At the DFT-PBE level, antiperovskite Sc3InC in Pm-3m shows a longitudinal sound speed in the polycrystalline material of 6.723 km/s, a S-wave velocity of the polycrystalline material of 4.227 km/s and a ΘD (elastic) of 519.9 K.
According to SevenNet-l3i5 (machine-learned potential), Ta6AlSi in Pm-3 has a longitudinal sound speed in the polycrystalline material of 4.402 km/s, a S-wave velocity of the polycrystalline material of 2.231 km/s and a ΘD (elastic) of 288.7 K.
According to SevenNet-l3i5 (machine-learned potential), L12 Pd3Pt in Pm-3m has a longitudinal sound speed in the polycrystalline material of 4.380 km/s, a S-wave velocity of the polycrystalline material of 2.031 km/s and a ΘD (elastic) of 273.4 K.
According to MACE-MPA-0+D3(BJ) (machine-learned potential), Zn2Ta2O7 in Fd-3m has a longitudinal sound speed in the polycrystalline material of 5.740 km/s, a S-wave velocity of the polycrystalline material of 3.147 km/s and a ΘD (elastic) of 452.4 K.
According to GFN1-xTB (tight binding), wurtzite Si0.5Ge0.5 has a longitudinal sound speed in the polycrystalline material of 5.907 km/s, a S-wave velocity of the polycrystalline material of 3.235 km/s and a ΘD (elastic) of 376.7 K.
At the CHGNet 0.3.0 (machine-learned potential) level, Sr3NBi in Pm-3m shows a longitudinal sound speed in the polycrystalline material of 2.757 km/s, a S-wave velocity of the polycrystalline material of 1.160 km/s and a ΘD (elastic) of 127.1 K.
According to CHGNet 0.3.0 (machine-learned potential), Pt3Al in Pm-3m (fixed Pt3In cell) has a longitudinal sound speed in the polycrystalline material of 3.098 km/s, a S-wave velocity of the polycrystalline material of 0.684 km/s and a ΘD (elastic) of 91.21 K.
According to GFN1-xTB (tight binding), Al3PAs2 in Cm has a longitudinal sound speed in the polycrystalline material of 5.736 km/s, a S-wave velocity of the polycrystalline material of 3.068 km/s and a ΘD (elastic) of 366.9 K.
At the MACE-MPA-0 (machine-learned potential) level, InGa2AlSb4 in P1 (P1-ordered, unlike-pair fraction 67%) shows a longitudinal sound speed in the polycrystalline material of 3.914 km/s, a S-wave velocity of the polycrystalline material of 2.126 km/s and a ΘD (elastic) of 224.0 K.
According to SevenNet-0 (machine-learned potential), TaMnNiAl in F-43m has a longitudinal sound speed in the polycrystalline material of 4.951 km/s, a S-wave velocity of the polycrystalline material of 1.954 km/s and a ΘD (elastic) of 277.0 K.
At the GFN1-xTB (tight binding) level, rock-salt TiC in Fm-3m shows a longitudinal sound speed in the polycrystalline material of 9.516 km/s, a S-wave velocity of the polycrystalline material of 5.255 km/s and a ΘD (elastic) of 814.6 K. Measurements on it find a longitudinal speed of sound of 10.03 km/s (298 K), a transverse speed of sound of 6.1 km/s (ceramic, 96% dense, pulse-echo ultrasonic) and a Debye temperature of 845 K (calorimetric, per gram-atom basis, average or preferred value, low-temperature heat capacity).
According to EAM (force field), PdAu3 in Pm-3m (on the lattice of NiAu3) has a longitudinal sound speed in the polycrystalline material of 3.834 km/s, a S-wave velocity of the polycrystalline material of 1.582 km/s and a ΘD (elastic) of 213.3 K.
According to PET-OMAD-S (machine-learned potential), CsCl-type IrAl has a longitudinal sound speed in the polycrystalline material of 5.270 km/s, a S-wave velocity of the polycrystalline material of 2.888 km/s and a ΘD (elastic) of 404.0 K.
According to DFT-PBEsol, L12 CuAu3 has a longitudinal sound speed in the polycrystalline material of 3.587 km/s, a S-wave velocity of the polycrystalline material of 1.452 km/s and a ΘD (elastic) of 194.5 K.
According to DFT-PBE, Cs2NiF6 in Fm-3m has a longitudinal sound speed in the polycrystalline material of 2.536 km/s and a ΘD (elastic) of 158.6 K.
At the MACE-MPA-0 (machine-learned potential) level, Pt3In in Pm-3m (fixed Pt3Ag cell) shows a longitudinal sound speed in the polycrystalline material of 4.220 km/s, a S-wave velocity of the polycrystalline material of 1.925 km/s and a ΘD (elastic) of 257.0 K. When unstrained Pt3In (Cu3Au type, Pm-3m) is measured, the Debye temperature is 272 K (calorimetric, extrapolated to 0 K).
According to DFT-PBE, diamond-cubic Ge in Fd-3m (at 3 GPa) has a longitudinal sound speed in the polycrystalline material of 5.072 km/s, a S-wave velocity of the polycrystalline material of 3.007 km/s and a ΘD (elastic) of 349.6 K. When Ge (Fd-3m) at ambient pressure is measured, the longitudinal speed of sound is 5.4 km/s, the transverse speed of sound is 3.1 km/s (293 K) and the Debye temperature is 375 K (single crystal, from elastic constants, measured elastic constants).
According to revPBE, beta-HgS in F-43m has a longitudinal sound speed in the polycrystalline material of 3.071 km/s, a S-wave velocity of the polycrystalline material of 1.493 km/s and a ΘD (elastic) of 164.9 K. In experiments on HgS (cinnabar, P3121), the longitudinal speed of sound is 2.4 km/s and the transverse speed of sound is 1.27 km/s. In experiments on HgS (phase not stated), the Debye temperature is 152 K (calorimetric, extrapolated to 0 K).
According to DFT-PBE, ScGa3N4 in Pm-3m has a longitudinal sound speed in the polycrystalline material of 7.693 km/s, a S-wave velocity of the polycrystalline material of 4.565 km/s and a ΘD (elastic) of 690.8 K.
According to PET-OMat-S (machine-learned potential), CoTi in Pm-3m (fixed CoFe cell) has a longitudinal sound speed in the polycrystalline material of 6.765 km/s, a S-wave velocity of the polycrystalline material of 2.567 km/s and a ΘD (elastic) of 384.4 K. In the lab, unstrained CoTi (Pm-3m) shows a Debye temperature of 400 K (from elastic constants, quoted from Siethoff).
At the MACE-MPA-0 (machine-learned potential) level, rock-salt CrN in Fm-3m (remark: not the ground state) shows a longitudinal sound speed in the polycrystalline material of 5.555 km/s, a S-wave velocity of the polycrystalline material of 2.434 km/s and a ΘD (elastic) of 398.6 K.
At the PET-OMat-S (machine-learned potential) level, BiFeTe3 in Pm-3m shows a longitudinal sound speed in the polycrystalline material of 2.847 km/s, a S-wave velocity of the polycrystalline material of 0.979 km/s and a ΘD (elastic) of 110.7 K.
At the GFN1-xTB (tight binding) level, Si-I (under 3 GPa pressure) shows a longitudinal sound speed in the polycrystalline material of 8.749 km/s, a S-wave velocity of the polycrystalline material of 4.686 km/s and a ΘD (elastic) of 562.2 K. Experiment gives Si (Fd-3m) at ambient pressure a longitudinal speed of sound of 8.4 km/s (298 K), a transverse speed of sound of 5.33 km/s and a Debye temperature of 640 K.
At the SevenNet-l3i5 (machine-learned potential) level, TiRu2Al in Fm-3m (fixed TiNi2Al cell) shows a longitudinal sound speed in the polycrystalline material of 7.142 km/s, a S-wave velocity of the polycrystalline material of 3.035 km/s and a ΘD (elastic) of 437.2 K.
At the CHGNet 0.3.0 (machine-learned potential) level, rock-salt ZrN in Fm-3m shows a longitudinal sound speed in the polycrystalline material of 6.319 km/s, a S-wave velocity of the polycrystalline material of 2.598 km/s and a ΘD (elastic) of 379.4 K. As measured, it has a Debye temperature of 515 K (calorimetric, heat capacity).
At the MACE-MPA-0 (machine-learned potential) level, Cu3Ni in Pm-3m shows a longitudinal sound speed in the polycrystalline material of 4.891 km/s, a S-wave velocity of the polycrystalline material of 2.477 km/s and a ΘD (elastic) of 363.9 K.
According to PET-OMat-S (machine-learned potential), Cu7Ni in Fm-3m has a longitudinal sound speed in the polycrystalline material of 5.016 km/s, a S-wave velocity of the polycrystalline material of 2.485 km/s and a ΘD (elastic) of 366.6 K.
According to PET-MAD-S 1.6 (machine-learned potential), Cs2NaAlCl6 in Fm-3m has a longitudinal sound speed in the polycrystalline material of 3.644 km/s, a S-wave velocity of the polycrystalline material of 2.131 km/s and a ΘD (elastic) of 233.8 K.
According to rSCAN, antiperovskite Ca3PbO in Pm-3m (under 1 GPa pressure) has a longitudinal sound speed in the polycrystalline material of 4.957 km/s, a S-wave velocity of the polycrystalline material of 3.078 km/s and a ΘD (elastic) of 358.6 K.
According to MACE-MPA-0 (machine-learned potential), Fe in Fm-3m has a longitudinal sound speed in the polycrystalline material of 4.271 km/s, a S-wave velocity of the polycrystalline material of 2.897 km/s and a ΘD (elastic) of 432.5 K. In experiments on Fe (Im-3m), the longitudinal speed of sound is 5.96 km/s (bulk (plate) velocity) and the transverse speed of sound is 3230 m/s (from measured elastic properties). In experiments on Fe (phase not stated), the Debye temperature is 453 K (calorimetric, average over temperature range).
According to PET-OMAD-S (machine-learned potential), rock-salt YS in Fm-3m has a longitudinal sound speed in the polycrystalline material of 5.519 km/s, a S-wave velocity of the polycrystalline material of 2.870 km/s and a ΘD (elastic) of 350.5 K. When it is measured, the longitudinal speed of sound is 5794 m/s (NaCl type, polycrystal), the transverse speed of sound is 3.181 km/s (single crystal, isotropic average of ultrasonic single-crystal elastic constants) and the Debye temperature is 387 K (NaCl structure, from elastic constants, from measured elastic constants).
At the SevenNet-l3i5 (machine-learned potential) level, Sr2PbGeO6 in Fm-3m shows a longitudinal sound speed in the polycrystalline material of 5.676 km/s, a S-wave velocity of the polycrystalline material of 3.148 km/s and a ΘD (elastic) of 438.0 K.